DFT results

| Compound | Space group | System | Theory | Computed band gap [eV] | experiment |
|---|---|---|---|---|---|
| SnCd$_{2}$Pb$_{2}$Se$_{5}$ | R$\bar{3}$m, #166 | R$\bar{3}$m-ordered, unlike-pair fraction 25% | r2SCAN | 0.59 | - |
| GaSbO$_{4}$ | C2/m, #12 | - | optB88-vdW | 1.23 | - |
| Ca3LaSe4 | Cmmm | -2.25% uniaxial strain along [010], other dimensions held | r2SCAN-L | 0.00 | - |
| Hf4Mn | Ibam | +1% biaxial strain in the (001) plane, other dimensions held | r2SCAN | 0.00 | - |
| Pt2In | P63/mmc | at 15 GPa | HSE06 | 0.00 | - |
| Ca3ScNSb2 | Immm | +1% uniaxial strain along [010] | HSEsol | 0.34 | - |
| USbTe | I4/mmm, #139 | - | HSE03 | 0.00 | USbTe (P4/nmm): band gap = 0 eV (a metal, no gap) |
| NiSr$_{2}$H$_{4}$ | I4/mmm, #139 | - | SCAN+rVV10 | 0.39 | - |
| AlNb$_{4}$N$_{3}$ | P6$_{3}$/mmc, #194 | - | PBEsol | 0.00 | - |
| Ag$_{2}$BaSbSi | I4mm, #107 | - | HSE06 | 0.00 | - |
| CuIr$_{2}$LiO$_{6}$ | R3, #146 | at the lattice parameters of LiIr$_{2}$AgO$_{6}$ | LDA | 0.00 | - |
| Ni$_{4}$Nb$_{2}$TaHfSi$_{8}$ | I4mm, #107 | spin-unpolarized | HSEsol | 0.00 | - |
| SnAg$_{2}$SrS$_{4}$ | I222, #23 | -2.4% uniaxial deformation along [010], cell otherwise fixed | N12-SX | 1.10 | - |
| CsCl-type CsBr | Pm-3m | -1.6% biaxial strain in the (110) plane | DD-r2SCANH | 7.14 | unstrained CsBr (Pm-3m): band gap = 7.18 eV |
| ZrPbO$_{3}$ | P2$_{1}$/m, #11 | +2.4% [010] uniaxial strain | vdW-DF3-opt2 | 2.93 | - |
| UBa$_{2}$P$_{2}$O$_{10}$ | C2/m, #12 | - | DD-PBE0 | 6.25 | - |